Within r²SCAN+rVV10, UCl3·6H2O in P2/c is found to have a volume of 11.4 Å³/atom. Mg3VO4 in Pm-3m was studied in r²SCAN+U, where its mean Mg Bader volume equals 4.5 Å3, its mean V Bader volume equals 9.2 Å3 and its mean O Bader volume equals 13.4 Å3. SrLa3Mn4O12 in Im-3m was studied in r²SCAN+U, where its La 5d electron count per atom (filled states) equals 1.1, its occupied La 5d band center relative to the Fermi level equals -4.48 eV, its La 4f electron count per atom (filled states) equals 0.2, its occupied La 4f band center relative to the Fermi level equals -3.49 eV, its Mn 3d electron count per atom (filled states) equals 4.9 and its occupied Mn 3d band center relative to the Fermi level equals -4.66 eV. Ba3Ag3Zn in C2/m was studied in DFT-r2SCAN, where its Ba 5d PDOS at E_F (states/eV/Ba atom) equals 0.91, its Ag 4d PDOS at E_F (states/eV/Ag atom) equals 0.027 and its Zn 3d PDOS at E_F (states/eV/Zn atom) equals 0.004. ordered NiIn0.5Ga2.5 in Immm was studied in DFT-r2SCAN, where its width of the photon-energy range with hyperbolic dispersion equals 0.00 eV and its mean imaginary part of the interband dielectric function from 800 to 2500 nm equals 51. BaMg4Zn2 in Cmmm was studied in DFT-r2SCAN, where its dip position in the reflection spectrum equals 530 nm and its reflectance at the dip equals 66 %. Within DFT-HSE06, AgBr2Cl6 in C2/c is found to have a calculated band-gap energy of 1.37 eV. NbRuSn in P-62m was studied in DFT-r2SCAN, where its absorptive part of the interband relative permittivity at 3 eV equals 25 and its absorptive part of the interband relative permittivity at 5 eV equals 9.0. Pd2HfGa in P63/mmc was studied in DFT-r2SCAN, where its dip position in the reflection spectrum equals 610 nm and its reflectance at the dip equals 27 %. orthorhombic Ga2Se3 in Imm2 was studied in r²SCAN+rVV10, where its shear modulus G equals 23.5 GPa, its E equals 58.4 GPa, its negative ratio of transverse to axial strain equals 0.24, its volumetric mass density equals 5.07 g cm⁻³, its bulk modulus B equals 37.1 GPa and its elastic anisotropy (universal index) equals 1.3. When Ga2Se3 (Cc) is measured, the bulk modulus is 51 GPa (powder, high-pressure X-ray diffraction). When Ga2Se3 (F-43m) is measured, the Young's modulus is 60.5 GPa (Berkovich nanoindentation). Within r²SCAN+rVV10, La3PSe2 in Immm is found to have a nearest-neighbour bond length d(La–P) of 2.95 angstrom and a nearest-neighbour bond length d(La–Se) of 3.03 angstrom. Within DFT-r2SCAN, Ca4NH5 in Immm is found to have a volume of 15.0 Å³/atom. Within DFT-r2SCAN, YRu in Pm-3m is found to have an elastic constant C11 of 218 GPa, an elastic constant C12 of 69.4 GPa and an elastic constant C44 of 38.5 GPa. Within DFT-r2SCAN, HfZr4O in C2/c is found to have a density of states at the Fermi level with spin-orbit coupling of 0.49 per eV per atom and an atomization energy per atom with SOC of 6.20 eV per atom. BaTm2NiO5 in Immm was studied in r²SCAN+U, where its magnitude of the Ni quadrupole coupling constant equals 53.6 MHz and its highest nuclear quadrupole resonance frequency of nickel equals 26.8 MHz. Within DFT-r2SCAN, La2Ni4RhSb3 in P-4m2 is found to have a V_zz(La) of -0.94 ×10²¹ V/m², a η of the EFG at La of 0.41, a magnitude of the La quadrupole coupling constant of 4.70 MHz, a highest nuclear quadrupole resonance frequency of lanthanum of 0.989 MHz, a V_zz(Rh) of 2.76 ×10²¹ V/m² and a η of the EFG at Rh of 0.00.